DFT results

Compound  Symmetry  System  Method  Remark  Result  experiment
anticotunnite lithium oxide  -  -  DFT-PBEsol  -  formation energy -1.81 eV per atom  Li2O (fluorite type, Fm-3m): formation enthalpy -142.4 kcal/mol (298 K)
strontium lead telluride Sr₅PbTe₆  No. 162  -  DFT-PBEsol  -  formation energy -1.45 eV per atom  -
Pd-Ni-Cu-Sn compound Pd₄NiCuSn₂  No. 47  -  DFT-PBEsol  -  lowest optical phonon at the zone centre (negative if imaginary) 90.90 cm⁻¹  -
Pd-In compound Pd₃In  No. 221  -  DFT-PBEsol  -  elastic constant C44 77.19 GPa; Poisson's ratio (Hill average) 0.371; longitudinal speed of sound in a polycrystal 4.546 km/s; transverse speed of sound in a polycrystal 2.056 km/s; elastic Debye temperature 275.9 K  -
Sc-Ti-Mn compound ScTiMn₂  No. 123  -  PET-OMat-S (machine-learned potential)  -  formation energy -0.11 eV per atom  -
Hf-Rh-Au compound HfRh₆Au₂  No. 71  -  DFT-r2SCAN  -  volume 15.1 Å³ per atom  -
Ge₁₀Sn₃SiC₂  No. 8  -  DFT-r2SCAN  -  lattice constant a 13.61 Å; lattice constant b 7.834 Å; lattice constant c 7.883 Å; density 5.471 g/cm³; mean distance to the nearest neighbour 2.259 Å; β of the conventional cell 125.0 °  -
Zr3NiO  Cmcm  +1.5% biaxial strain in the (010) plane  PBEsol+DMFT  -  largest lasting moment of a d shell in the paramagnet 0.044 μB; largest instantaneous moment of a d shell 1.058 μB; mass enhancement of the quasiparticles 1.057  -
InS  Pnnm  +3% uniaxial strain along [100]  DD-RSH-CAM  -  theoretical band gap 2.76 eV  unstrained InS (Pnnm): band gap 1.9 eV (single crystal, 300 K, optical measurements)
CH₃Cl₃Sn  No. 62  +1.2% shear deformation between [001] and [010]  rVV10  -  energy relative to the unstrained cell 0.047 meV/atom; shear stress 0.062 GPa  -
Rh-Sn compound Rh₅Sn₃  No. 65  -  SCAN  -  theoretical band gap 0.00 eV  -
C7H5BrTe2  P21  -  rVV10  -  formation energy 0.18 eV per atom  -
NaCl-type cadmium sulfide  -  +1.2% (111) biaxial strain  DFT-PBEsol  -  energy relative to the unstrained cell 2.335 meV/atom; mean in-plane stress, positive in tension 1.565 GPa  -
iron gallium germanide Fe₆GaGe  No. 187  -1% (0001) biaxial strain  WC  -  net magnetic moment 1.61 μB per atom  -
Mn8CoNi3Al4  P-43m  +1.6% uniaxial strain along [110]  DFT-PBEsol  doubtful  volume 11.5 Å³ per atom  -
Ta-Mn-Fe compound Ta₅Mn₄Fe  No. 123  -  DFT-r2SCAN  -  formation energy -0.12 eV per atom  -
C24H22N2O4  P-1  at 1.5 GPa  HSE06+D3(BJ)  doubtful  hole mass (harmonic mean over directions) 2.265 m_e  -
ordered InP₀.₅Sb₀.₅  No. 115  at 1.5 gigapascals  DFT-HSE06  -  mean Fermi velocity 11.27 10⁵ m/s  -
NbP6O12  R-3  -  DFT-r2SCAN  -  density of states within about 0.4 eV of the Fermi level 0.270 states/eV per atom  -
Co-Fe compound CoFe₅  No. 38  under uniaxial strain of +1.6% in the [100] direction  MEAM (force field)  -  volume 11.7 Å³ per atom  -
Mg₂Hg₂BeZn₃S₈  No. 6  -  LAK  -  mean electron effective mass 0.25 electron masses  -
Ni-Cu-Zn compound Ni₄Cu₃Zn  No. 139  -0.8% (100) biaxial strain  DFT-r2SCAN  -  lattice constant c 11.13 Å; density 9.291 g/cm³; mean distance to the nearest neighbour 2.408 Å; shortest distance from Ni to its first shell of neighbours 2.400 Å; longest distance from Ni to its first shell of neighbours 2.441 Å; strain normal to the (100) plane 0.532 %  -
C14H8S2  P21/c  at 4 GPa  MACE-MPA-0+D3(BJ) (machine-learned potential)  -  volume 9.5 Å³ per atom  -
α-V2O5  Pmmn  +4.5% shear strain between [001] and [010]  rSCAN  -  mean electron effective mass 2.75 electron masses  -